DFT-PBEsol gives BaBr2ClCs (No. 123) (cell parameters taken from CsPbClBr2) a calculated smallest direct gap of 4.306 eV.
DFT-PBEsol gives Ge3Ta5 (No. 140) a volume of 16.3 Å³/atom.
HSE03 predicts that Pb2SSe (Pmm2) has a calculated smallest direct gap of 0.779 eV. When PbS0.5Se0.5 (alloy, Fm-3m) is measured, the band gap is 0.33 eV (300 K).
DFT-r2SCAN predicts that CaO2Zn (No. 187) has a lowest optical phonon at the zone centre (negative if imaginary) of -143.2 cm⁻¹.
PET-OMAD-S (machine-learned potential) predicts that rutile O2Ru ((001) plane strained biaxially by -1.2%) has a volume of 10.1 Å³/atom. In experiments on unstrained O2Ru (P42/mnm), the volume is 10.45 Å³/atom (diffraction).
DFT (LDA) gives BN (F-43m) (+2% biaxial strain in the (001) plane) a calculated smallest direct gap of 8.252 eV. Measurements on BN (hexagonal (layered), P63/mmc) find a smallest direct gap of 6.42 eV (film, 300 K, photocurrent excitation spectroscopy).
DFT-r2SCAN gives NaCl-type ILi a volume of 27.4 Å³/atom. In the lab, it shows a volume of 27.00 Å³/atom (diffraction).
DFT-r2SCAN predicts that Co7Mo3Ti3 (No. 160) ((11-20) plane strained biaxially by -0.75%) has a density of states within about 0.4 eV of the Fermi level of 1.263 states/eV per atom, an energy relative to the unstrained cell of 1.966 meV/atom and a mean in-plane stress, positive in tension of -3.463 GPa.
WC gives zincite (OZn) ((0001) plane strained biaxially by -1.5%) a volume of 11.7 Å³/atom. When unstrained OZn (P63mc) is measured, the volume is 11.80 Å³/atom (diffraction).
DFT (LDA) predicts that a 2D form of Ga3SSeTe (+0.75% in-plane biaxial strain) has a calculated band gap of 1.74 eV.
DFT-PBEsol gives SnGeHfSiO8 (Imm2) a lattice constant a of 6.416 Å, a lattice constant b of 6.523 Å, a lattice constant c of 5.999 Å, a density of 6.957 g/cm³ and a mean distance to the nearest neighbour of 1.865 Å.
DFT-r2SCAN gives AgAuSn3 (No. 5) a lattice constant a of 11.77 Å, a lattice constant b of 6.434 Å, a lattice constant c of 6.301 Å, a density of 9.222 g/cm³, a mean distance to the nearest neighbour of 2.825 Å and a β of the conventional cell of 94.09 °.